In experiments on Al (Fm-3m), the volume is 16.60 Å³/atom (diffraction). Within PBEsol, Al (Fm-3m) is found to have a volume of 16.4 Å³/atom.
Within HSE06@PBE, trigonal LuInGa2O6 (#164) ((0001)-plane biaxial strain: -1%) is found to have a calculated band gap of 3.80 eV.
Within GW (G0W0@PBE), cubic Mg4ZrN4 (#215) is found to have a calculated band gap of 3.49 eV.
In the lab, AsF5 (P63/mmc) shows a volume of 15.42 Å³/atom (diffraction). tetragonal AsF5 (#87) was studied in PBE+D3(BJ), where its volume equals 13.7 Å³/atom.